Tersoff (force field) gives zinc blende Si0.5Ge0.5 (-1.6% biaxial strain in the (110) plane) a volume of 20.8 Å³/atom.
r²SCAN gives an atomically thin sheet of SnCaSe2Te a density of states within about 0.2 eV of the Fermi level of 0.837 states/eV per atom.
PBEsol predicts that SnGe7 [R3m] (+3% biaxial strain in the (0001) plane) has a lattice constant a of 4.214 Å, a lattice constant c of 39.65 Å, a density of 5.124 g/cm³, a mean distance to the nearest neighbour of 2.493 Å, a shortest distance from Sn to its first shell of neighbours of 2.607 Å and a longest distance from Sn to its first shell of neighbours of 2.650 Å.
r2SCAN0 gives CdS [P63mc] (on the lattice of CdSe) a calculated band gap of 2.69 eV. Experimentally, unstrained CdS (P63mc) has a band gap of 2.42 eV (bulk).
GFN1-xTB (tight binding) gives ordered In0.5Ga0.5N [P3m1] (+3% biaxial strain in the (0001) plane) a volume of 15.6 Å³/atom.
SevenNet-0 (machine-learned potential) predicts that TiSi4C5 [R3m] has a volume of 10.9 Å³/atom.
LDA gives PbZrO3 (PZO) [P4mm] a volume of 13.9 Å³/atom. Experimentally, PbZrO3 (Pbam) has a volume of 14.25 Å³/atom (300 K, diffraction).
MACE-MPA-0 (machine-learned potential) gives GeSi5C5Sn [Cm] (remark: without LO-TO splitting) a top optical phonon of 741 cm-1.
PBEsol gives MoSiC2 [P3m1] (-1.5% biaxial strain in the (0001) plane) a calculated band gap of 0.00 eV.
PBEsol gives Mn2As (dimanganese arsenide) [P4/nmm] (+2.4% uniaxial strain along [110]) a net moment of 1.64 μB/atom.
optB88-vdW gives NiPt3Ti4Si8 [Pm] a density of states within about 0.4 eV of the Fermi level of 0.590 states/eV per atom.
PET-MAD-S 1.6 (machine-learned potential) predicts that ordered Hf0.25Ti0.75Si [Pm] has an energy of formation of -0.80 eV/atom.
LDA predicts that Ni3Pt3CoMn [P-4m2] has a volume of 12.3 Å³/atom.
SevenNet-0 (machine-learned potential) predicts that Cr2WB3 [C2/m] has a bulk modulus of 317 GPa.
HSEsol gives W2Se3Te [Pmc21] a calculated band gap of 1.25 eV.
PBEsol gives SnSi2CGe2 [I-4m2] (+1.6% biaxial strain in the (001) plane) a lattice constant a of 3.740 Å, a lattice constant c of 16.44 Å, a density of 4.798 g/cm³, a mean distance to the nearest neighbour of 2.255 Å, a shortest distance from C to its first shell of neighbours of 2.084 Å and a longest distance from C to its first shell of neighbours of 2.084 Å.